Simulation summary

As measured, NbN (Fm-3m) has a volume of 10.52 Å³/atom (diffraction). When cubic NbN is calculated with PET-MAD-S 1.6 (machine-learned potential), the volume is 10.8 Å³/atom.

We ran PBE on TiCoNi2Al2 (space group P3m1) (+1% biaxial strain in the (0001) plane) and found that its volume is 12.6 Å³/atom.

When ordered PtGe0.125Si0.875 (space group #6) is calculated with PBEsol, the volume is 15.1 Å³/atom.

Experiment gives Au (Fm-3m) a volume of 16.96 Å³/atom (diffraction). When Au (space group #229) is calculated with EAM (force field), the volume is 17.3 Å³/atom.

Measurements on AlYO3 (P63/mmc) at ambient pressure find a volume of 12.34 Å³/atom (diffraction). We ran PET-MAD-S 1.6+D3(BJ) (machine-learned potential) on AlYO3 (space group #148) (external pressure of 4.5 GPa) and found that its volume is 10.9 Å³/atom.

When unstrained PtHfSi (Pnma) is measured, the volume is 15.91 Å³/atom (diffraction). We ran PBEsol on PtHfSi (space group #62) ((001) biaxial strain, ε = +1%) and found that its volume is 16.0 Å³/atom.

When ordered Al0.5Ga0.5P0.5As0.5 (space group #24) is calculated with PET-OMat-S (machine-learned potential), the volume is 22.2 Å³/atom.

When SnSiO4 (space group C2) is calculated with MACE-MPA-0 (machine-learned potential), the volume is 18.8 Å³/atom.

We ran PBE on InSrSi2 (space group #123) (external pressure of 0.5 GPa) and found that its volume is 22.6 Å³/atom.

When ZrSiS4 (space group #166) is calculated with MACE-MPA-0 (machine-learned potential) (remark: doubtful: it relaxed to a cell whose proportions differ from the given one's by over 8%), the volume is 18.2 Å³/atom.

We ran LDA on Cr5Te8 (space group #12) ((001) biaxial strain, ε = +2%) and found that its volume is 22.8 Å³/atom.

We ran PET-MAD-S 1.6 (machine-learned potential) on ScAuZn (space group P63/mmc) and found that its volume is 17.8 Å³/atom.

When ordered Cd0.8Hg0.2Te (space group #44) is calculated with PBE, the volume is 36.4 Å³/atom.

We ran PBEsol on W2MoSi6 (space group Fmmm) (-0.75% uniaxial strain along [001]) and found that its volume is 13.3 Å³/atom.

When Zr2HfS6 (space group #164) is calculated with r2SCAN+D3(BJ), the volume is 22.5 Å³/atom.

As measured, NiMn3N (Pm-3m) has a volume of 11.74 Å³/atom (diffraction). When NiMn3N (space group #115) is calculated with MACE-MPA-0 (machine-learned potential) (remark: doubtful), the volume is 10.6 Å³/atom.